First-principles data

* As1 Ga4 P2 Sb1 (No. 111): PBEsol Debye temperature ΘD from the average sound velocity 345.3 K
* F6 K2 Si1 (No. 225), -0.5% biaxial strain in the (111) plane: LDA (remark: without LO-TO splitting) top zone-centre optical mode 748 cm^-1 [observed: unstrained F6 K2 Si1 (cubic, Fm-3m): highest zone-centre phonon 722 cm⁻¹ (powder, infrared and INS)]
* Ba2 O6 Sn1 Zr1 (No. 123): HSE06@PBE theoretical bandgap 5.07 eV [observed: BaZr0.5Sn0.5O3 (alloy, Pm-3m): band gap 4.2 eV (UV-vis diffuse reflectance at room temperature)]
* In4 S1 Se2 Te1 (No. 156): r2SCAN (remark: doubtful: it includes the strain energy of another functional's geometry) E_form -0.60 eV per atom
* GaAlSb2 (R3m): PET-OMAD-S (machine-learned potential) elastic stiffness c44 24.43 GPa, Poisson's ratio νH in the Hill approximation 0.258, Vickers hardness predicted by an empirical model 4.186 GPa, polycrystalline P-wave velocity 4.164 km/s, shear sound speed (polycrystalline) 2.379 km/s, Debye temperature ΘD from the average sound velocity 256.6 K [observed: Al0.5Ga0.5Sb (alloy, F-43m): Knoop hardness 335 kgf/mm², or 3.29 GPa (polycrystal)]
* As1 In5 P4 (No. 160): GFN1-xTB (tight binding) lowest optical phonon frequency at Γ (imaginary shown as negative) 26.06 cm^-1
* Ca3Ag3PAs2 (P-6), +2.4% biaxial strain in the (0001) plane: PBEsol strain-induced change in total energy 8.998 meV/atom, direction-averaged in-plane stress σip (positive for tension) 2.895 GPa
* Ba2CaNb3O9 (Cmmm), +1% uniaxial strain along [100]: PET-OMAD-S (machine-learned potential) strain-induced change in total energy 0.732 meV/atom, axial stress under uniaxial loading (tensile positive) 1.824 GPa